Simulation summary

Hg6SSe2Te3 (space group P3m1, no. 156); r2SCAN; atomic volume 32.0 Å3/atom
ordered Zn2Ge0.5Si0.5O4 (space group P3m1, no. 156); AM05; formation energy from the elements -1.69 eV/atom
Li2AuZnCd4 (space group R3m, no. 160); PBE; theoretical density 8.147 g/cm3; mean NN distance 2.830 Å; lattice parameter a 4.685 Å; lattice parameter c 23.35 Å; average of the 14 shortest interatomic distances from the Zn site 3.088 Å
In3P2As (space group I-4m2, no. 119); GFN1-xTB (tight binding); softest optical mode frequency at q = 0 (negative if unstable) 36.74 1/cm
moschelite (dimercury diiodide) (space group I4/mmm, no. 139); rev-vdW-DF2; atomic volume 35.6 Å3/atom; vs measured: volume 35.39 Å³/atom (diffraction)
In4B2As3Sb3 (space group C2, no. 5); MACE-MPA-0 (machine-learned potential); G_H 18.95 GPa; aggregate Young's modulus Y (VRH) 50.78 GPa; isotropic Poisson ratio (VRH) 0.340; empirical-model Hv 2.861 GPa; longitudinal acoustic velocity (polycrystalline average) 3.704 km/s; polycrystalline transverse sound velocity 1.824 km/s
ε-dititanium nitride (space group P4_2/mnm, no. 136), +3% uniaxial strain along [100]; PBE; lattice parameter c 3.020 Å; theoretical density 4.858 g/cm3; mean NN distance 2.078 Å; minimum first-shell distance around Ti 2.078 Å; longest Ti bond length in the first coordination shell 2.105 Å; average lateral strain -1.058 %; vs measured: unstrained Ti2N (P42/mnm): density 4.913 g/cm³ (X-ray density); unstrained Ti2N (rutile, P42/mnm): a = 4.945, c = 3.034 Å
BaFe2P2I2 (space group Immm, no. 71); PBEsol; magnetic moment 0.34 Bohr magnetons per atom
BaPbZr2O6 (space group Amm2, no. 38), at 3 GPa; SCAN; reciprocal of the direction-averaged inverse hole effective mass 1.632 m₀
KLaSn2O6 (space group Pmm2, no. 25); r2SCAN; G_H 95.09 GPa; aggregate Young's modulus Y (VRH) 240.0 GPa; isotropic Poisson ratio (VRH) 0.262; longitudinal acoustic velocity (polycrystalline average) 6.814 km/s; polycrystalline transverse sound velocity 3.870 km/s
ordered Mg0.5Zn0.5Te (space group P-4m2, no. 115); MACE-MPA-0+D3(BJ) (machine-learned potential); softest optical mode frequency at q = 0 (negative if unstable) 45.60 1/cm
Sc2O3 (scandium sesquioxide) (space group C2/m, no. 12); PBEsol; calculated band-gap energy 3.81 eV; vs measured: Sc2O3 (Ia-3): optical gap 5.65 eV (polycrystal, Tauc analysis of the UV absorption edge)